Task: estimate the r2SCAN meta-GGA result for Co5Ga3 (Cmmm).
Answer: bulk modulus 191 GPa

Task: estimate the r2SCAN meta-GGA result for the (01-12) surface plane of alpha-Ga2O3 (No. 167).
Answer: surface energy 1.54 J/m²

Task: estimate the r2SCAN meta-GGA result for Cr15N64Zn47Zr2 (No. 8).
Answer: energy above competing phases 17 meV/atom

Q: What does r2SCAN meta-GGA give for B9Mn8Si2V (No. 63)?
A: The density is 6.17 g/cm³, the energy above competing phases is 30 meV/atom, the cohesive energy is 5.24 eV/atom and the states at Fermi level is 0.26 per eV per atom.

Task: estimate the r2SCAN meta-GGA result for the (110) surface of κ-Co3AlC (Pm-3m).
Answer: work function 4.49 eV

Task: estimate the r2SCAN meta-GGA result for AlGdMgO4 (No. 62).
Answer: bulk modulus 184 GPa

Q: What does r2SCAN meta-GGA give for HfTa2Ir2CuInSn2 (Imm2)?
A: The volume is 19.8 Å³ per atom.

When Si (Fd-3m) is measured, the shear modulus is 66.2 GPa and the Young's modulus is 165 GPa.
Task: estimate the r²SCAN+rVV10 result for diamond cubic Si (No. 227).
Answer: shear modulus 68 GPa and Young's modulus 166 GPa

Measurements on Si3Ta5 (I4/mcm) find a volume of 15.44 Å³/atom (diffraction).
Task: estimate the r2SCAN meta-GGA result for alpha-Si3Ta5.
Answer: volume 15.8 Å³ per atom

Q: What does DD-r²SCANH with spin-orbit coupling give for RbCuHfSeS2 (Cmcm)?
A: The excess of the least direct gap over the band gap by DD-r2SCANH is 0.00 eV.

Q: What does HSE06 hybrid DFT give for Al2FeSi2W (No. 51)?
A: The theoretical band gap is 0.61 eV.

Q: What does r²SCAN+U give for MgMnMo3O8 (No. 186)?
A: The magnetic moment is 0.00 μB per atom.

When Ba3O7Pt2 (hexagonal, P-62c) is measured, the density is 7.99 g/cm³.
Task: estimate the r2SCAN meta-GGA result for Ba3O7Pt2 (No. 9).
Answer: density 7.80 g/cm³, energy above competing phases 85 meV/atom, cohesive energy 4.96 eV/atom and states at Fermi level 0.23 per eV per atom

Task: estimate the r2SCAN meta-GGA result for the (001) surface of Pt4AgAu (Cm) (another cut).
Answer: surface energy 1.13 J/m²

Q: What does HSE06 hybrid DFT give for BaLa6O20P4 (No. 2)?
A: The theoretical least direct gap is 6.66 eV, the density is 5.25 g/cm³ and the energy above competing phases is 21 meV/atom.

Q: What does HSE06 hybrid DFT give for AlInO3 (No. 148)?
A: The theoretical least direct gap is 4.54 eV and the theoretical band gap with spin-orbit coupling is 4.33 eV.